| Compound | Symmetry | System | Functional | Remark | Result | lab value |
|---|---|---|---|---|---|---|
| CrCl3 | - | sheet | PBE | - | ionization energy 6.89 eV | - |
| InAl2P3 | P3m1 | - | PBEsol | - | average volume per atom 22.0 A^3/atom | - |
| AgAuB2C2 | P-3m1 | - | LDA | - | calculated E_g 0.00 eV | - |
| PbHfO3 | R3m | +1% biaxial strain in the (0001) plane | HSE06 | - | calculated lowest direct bandgap 4.094 eV | unstrained PbHfO3 (perovskite, Pbam): band gap 3.4 eV (optical measurement) |
| Sr2TiSnO6 | P4mm | +0.75% biaxial strain in the (001) plane | LDA | - | calculated E_g 3.07 eV | - |
| zinc-blende BP | F-43m | - | PBEsol | - | E_form -0.44 eV atom⁻¹ | formation enthalpy -27.6 kcal/mol (cubic, 298 K) |
| Ge5SiN8 | I-4 | +2.25% shear strain between [100] and [001] | MACE-MPA-0 (machine-learned potential) | - | E(ε) − E(0) 2.350 meV per atom; shear stress σ_s 2.933 GPa | - |
| RuPdZnPb | P4mm | +0.8% biaxial strain in the (001) plane | PBEsol | - | lattice parameter a 3.251 angstrom; cell parameter along the c axis 6.116 angstrom; ρ 12.33 g cm⁻³; average nearest-neighbor distance 2.714 angstrom; minimum first-shell distance around Pd 2.695 angstrom; largest Pd–ligand distance in the first coordination shell 3.313 angstrom | - |
| layered hexagonal ScN | - | - | PBEsol | - | arithmetic mean of the Voigt and Reuss shear moduli 71.02 GPa; aggregate Young's modulus Y (VRH) 187.1 GPa; Poisson's ratio (Hill) 0.317 | - |
| Mn2FeNi9 | Cmmm | +2% biaxial strain in the (001) plane, other dimensions held | MACE-MPA-0 (machine-learned potential) | - | E(ε) − E(0) 11.81 meV per atom; mean in-plane stress (negative in compression) 7.896 GPa | - |
| Ba2LaTaO6 | R-3 | +2% biaxial strain in the (0001) plane | PBEsol | - | E(ε) − E(0) 8.859 meV per atom; mean in-plane stress (negative in compression) 4.533 GPa | - |
| TaNbN2 | P-6m2 | -1.5% biaxial strain in the (0001) plane | PBEsol | - | calculated E_g 0.00 eV | - |
| monoclinic AgSbS2 | C2/c | - | HSE06 | - | calculated E_g 2.10 eV | band gap 1.7 eV (miargyrite) |
| TiNb2CN2 | I4mm | - | PET-OMat-S (machine-learned potential) | - | average volume per atom 10.8 A^3/atom | - |
| beta1-Ni3Si | - | - | PBEsol | - | lattice parameter a 3.461 angstrom; ρ 8.179 g cm⁻³; average nearest-neighbor distance 2.447 angstrom | a = 3.5 Å (L1_2), density 7.91 g/cm³ (X-ray) |
| KCoF3 | P4/mmm | - | SevenNet-l3i5 (machine-learned potential) | - | average volume per atom 13.7 A^3/atom | KCoF3 (Pm-3m): volume 13.49 Å³/atom (diffraction) |
| FeB3N4 | P-6m2 | at 0.5 GPa | vdW-DF-cx | - | average volume per atom 9.5 A^3/atom | - |
| Zr2TiMoN4 | I-4m2 | - | PET-OMAD-S (machine-learned potential) | without LO-TO splitting | highest optical phonon frequency at Γ 584 cm⁻¹ | - |
| In8P3As5 | Pm | Pm order with 46% unlike pairs | HSE06 | - | calculated lowest direct bandgap 0.712 eV | - |
| LaRu3Si2 | P6/mmm | - | RPBE | doubtful: it includes the strain energy of another functional's geometry | E_form -0.60 eV atom⁻¹ | - |
| S | P3_121 | - | PBE | - | ρ 1.647 g cm⁻³; average nearest-neighbor distance 2.080 angstrom; cell parameter along the c axis 4.423 angstrom; S-site bond length averaged over the 2 nearest neighbours 2.080 angstrom | S (rhombic α, Fddd): density 2.07 g/cm³ (293 K) |
| V2WMoS8 | P-6m2 | -1% uniaxial strain along [1-100] | PBE+D3(BJ) | - | net magnetization 0.12 μ_B/atom | - |
| dhcp Al | - | at 3 GPa | PET-OMAD-S (machine-learned potential) | - | lowest q = 0 optical phonon frequency ν_opt (minus sign if imaginary) 97.15 cm⁻¹ | - |
| PbRu3O8 | Cmmm | -1% biaxial strain in the (001) plane | SevenNet-0 (machine-learned potential) | - | E(ε) − E(0) 1.487 meV per atom; mean in-plane stress (negative in compression) -2.046 GPa | - |
| marcasite-type RuAs2 | - | - | PBE | - | arithmetic mean of the Voigt and Reuss shear moduli 106.3 GPa; aggregate Young's modulus Y (VRH) 258.1 GPa; Poisson's ratio (Hill) 0.214; polycrystalline longitudinal elastic wave velocity v_l 6.007 km s⁻¹; isotropic aggregate V_S 3.625 km s⁻¹ | - |
| TeSiO4 | Cmmm | - | PBEsol | - | lattice parameter a 6.660 angstrom; lattice constant b 6.687 angstrom; cell parameter along the c axis 2.951 angstrom; ρ 5.551 g cm⁻³; average nearest-neighbor distance 1.866 angstrom | - |
| In3AsSb2 | Cc | P1 order with 56% unlike pairs | HSEsol | doubtful: it includes the strain energy of another functional's geometry | relative energy E_rel (reference: Imm2 ordering) -0.455 meV per atom | - |
| Zr2VS4Se2 | - | sheet | PBE | - | net magnetization 0.12 μ_B/atom | - |
| MoW2N3 | P-62c | - | PET-MAD-S 1.6 (machine-learned potential) | without LO-TO splitting | highest optical phonon frequency at Γ 550 cm⁻¹ | - |
| Al2AsSb | P-4m2 | +1% biaxial strain in the (001) plane | PBE | without LO-TO splitting | highest optical phonon frequency at Γ 342 cm⁻¹ | - |
| HfZrV2Si4 | Pm | - | LDA | - | E_form -0.68 eV atom⁻¹ | - |
| Zn2SnGeO6 | R3 | +2.25% biaxial strain in the (0001) plane | r2SCAN | - | electron band mass 0.22 m0 | - |